Simulation summary

GGA-PBEsol predicts that Pd5Cu4 (I4/mmm) (+2% biaxial strain in the (100) plane) has a volume of 14 Å3/atom.
r²SCAN predicts that Co8Ga (I4/mmm) has a volume of 11 Å3/atom.
In experiments on C10H16N4O4 (P21/c), the volume is 9.21 Å³/atom (150 K, diffraction). rVV10 gives C10H16N4O4 (P21/c) a volume of 9 Å3/atom.
GGA-PBEsol gives Nb10W (C2/m) a volume of 17 Å3/atom.
PET-OMat-S (machine-learned potential) gives MoPtCo6 (P4/mmm) a volume of 12 Å3/atom.
LDA predicts that Kr (Fm-3m) has a volume of 38 Å3/atom.
rVV10 predicts that ordered NbReS3.5Te0.5 (Pm) has a volume of 20 Å3/atom.
In experiments on Zn2SiO4 (R-3) at ambient pressure, the volume is 12.42 Å³/atom (diffraction). r²SCAN gives Zn2SiO4-II (at p = 7.5 GPa) a volume of 11 Å3/atom.
PET-OMat-S (machine-learned potential) gives TaPt6Pb (Cmmm) (P4/mmm-type ordering) a volume of 17 Å3/atom.
MACE-MPA-0 (machine-learned potential) predicts that RuPt4Ni3 (I4/mmm) has a volume of 14 Å3/atom.
r²SCAN gives Ba3Sn2O7 (Cmmm) ((100) biaxial strain, ε = -0.8%) a volume of 16 Å3/atom.
LDA gives CaTaNO2 (I4/mcm) a volume of 12 Å3/atom.
r²SCAN predicts that LaScPtFeZn4 (Amm2) has a volume of 18 Å3/atom.
vdW-DF-cx gives ZrRhGa (P63/mmc) a volume of 16 Å3/atom.
r2SCAN+rVV10 gives TiPtS2Se2 (P-3m1) a volume of 21 Å3/atom.
rev-vdW-DF2 predicts that 1T-HfSe2 (uniaxial [1-100] strain of +1.5%) has a volume of 25 Å3/atom.
GGA-PBEsol gives CaZnSi (P63/mmc) ((0001) biaxial strain, ε = -0.75%) a volume of 20 Å3/atom.
WC gives Cd2Al (Immm) a volume of 20 Å3/atom.
LDA gives ordered In0.375Ga0.5Al0.125As (Pm) ((010) biaxial strain, ε = +2%) a volume of 25 Å3/atom.
GGA-PBEsol gives CrIrGa (P3m1) (remark: doubtful) a volume of 13 Å3/atom.
HSE gives Mn2N (P-31m) (remark: doubtful) a volume of 13 Å3/atom.
GGA-PBEsol predicts that Sc4Bi2SeS (I-4m2) has a volume of 22 Å3/atom.
r²SCAN gives CaZnBiSb (I4/mmm) (-1% biaxial strain in the (100) plane) a volume of 27 Å3/atom.
MS0 predicts that Fe2AsTe (P63/mmc) has a volume of 16 Å3/atom.